Calculated properties

Ta$_2$Au$_3$Cu$_3$Te$_8$ (R3m) was studied in HSE06, where its computed minimum direct band gap equals 1.87 eV.
Within r2SCAN+U, Ni$_2$ZnO$_4$ (I4$_1$/amd) is found to have a computed minimum direct band gap of 0.46 eV.
InAsSe3 (Pnma) was studied in r2SCAN+rVV10, where its computed minimum direct band gap equals 0.97 eV.
Within HSE06, Cd$_3$Te$_2$S (Cc) is found to have a computed minimum direct band gap of 1.49 eV.
magnesium bismuthide (Ia-3) was studied in HSE06, where its computed minimum direct band gap equals 1.02 eV.
MgAs$_2$Te$_4$ (R-3m) was studied in HSE06, where its computed minimum direct band gap equals 1.11 eV.
Ni$_9$Li$_2$Si$_3$O$_{16}$ (Cm) was studied in HSE06, where its computed minimum direct band gap equals 4.44 eV.
Experimentally, ZrS2 (P-3m1) has a density of 3.87 g/cm³ (hexagonal). zirconium disulfide (P-3m1) was studied in HSE06+D3, where its computed minimum direct band gap equals 2.21 eV, its crystal density equals 4.02 g/cc and its decomposition energy (negative if stable) equals -48 meV/atom.
IrIn$_6$O$_{12}$ (R-3) was studied in HSE06, where its computed minimum direct band gap equals 1.91 eV and its bandgap calculated with spin–orbit coupling (SOC) equals 1.71 eV.
Within HSE06, Al$_3$Zn$_3$N$_5$ (R3m) is found to have a computed minimum direct band gap of 1.95 eV, a crystal density of 4.78 g/cc and a decomposition energy (negative if stable) of 112 meV/atom.
Experimentally, InAs (wurtzite, P63mc) has a band gap of 0.44 eV (nanostructure, 300 K, polarized photocurrent spectroscopy). Within HSE06, wurtzite indium arsenide (P6$_3$mc) is found to have a computed minimum direct band gap of 0.47 eV.
Within r2SCAN, CsB3Se5 (P21/c) is found to have a computed minimum direct band gap of 2.77 eV.
SnAl$_2$Te (I-42d) was studied in HSE06+D3, where its computed minimum direct band gap equals 1.67 eV, its crystal density equals 4.30 g/cc and its decomposition energy (negative if stable) equals 109 meV/atom.
Cu$_5$As$_3$O$_{12}$ (C2/c) was studied in r2SCAN+U, where its computed minimum direct band gap equals 0.75 eV.
SnZrO$_4$ (Pmn2$_1$) was studied in HSE06, where its computed minimum direct band gap equals 3.81 eV and its bandgap calculated with spin–orbit coupling (SOC) equals 3.82 eV.
Within HSEsol, BeHgGeSiAs4 (I-4) is found to have a computed minimum direct band gap of 1.47 eV, a bandgap calculated with spin–orbit coupling (SOC) of 0.98 eV, a crystal density of 5.94 g/cc and a decomposition energy (negative if stable) of 45 meV/atom.
Within HSE06, CdSb$_2$Te$_4$ (R-3m) is found to have a computed minimum direct band gap of 0.58 eV.
Be$_3$SiO$_5$ (P2$_1$) was studied in HSE06, where its computed minimum direct band gap equals 8.30 eV.
IrKTe$_2$ (R-3m) was studied in HSE06, where its computed minimum direct band gap equals 1.73 eV and its bandgap calculated with spin–orbit coupling (SOC) equals 1.25 eV.
Within HSE06, Ca2BAsN4 (I-4) is found to have a computed minimum direct band gap of 4.80 eV.
Within r2SCAN+rVV10, BeSi$_2$CN$_2$ (I-4m2) is found to have a computed minimum direct band gap of 3.03 eV.
Within r2SCAN+rVV10, RbSbS2 (Cc) is found to have a computed minimum direct band gap of 2.20 eV.
In experiments on TiBr2 (CdI2 type, P-3m1), the density is 4.66 g/cm³ (X-ray diffraction). titanium dibromide (P6$_3$/mmc) was studied in HSE06+D3, where its computed minimum direct band gap equals 1.75 eV, its bandgap calculated with spin–orbit coupling (SOC) equals 1.75 eV, its crystal density equals 4.83 g/cc and its decomposition energy (negative if stable) equals 88 meV/atom.
Measurements on ZnSiO3 (ilmenite, R-3) find a density of 5.253 g/cm³ (X-ray density, powder X-ray diffraction). Within PBE0, zinc metasilicate (Pnma) is found to have a computed minimum direct band gap of 6.65 eV, a crystal density of 5.71 g/cc and a decomposition energy (negative if stable) of 265 meV/atom.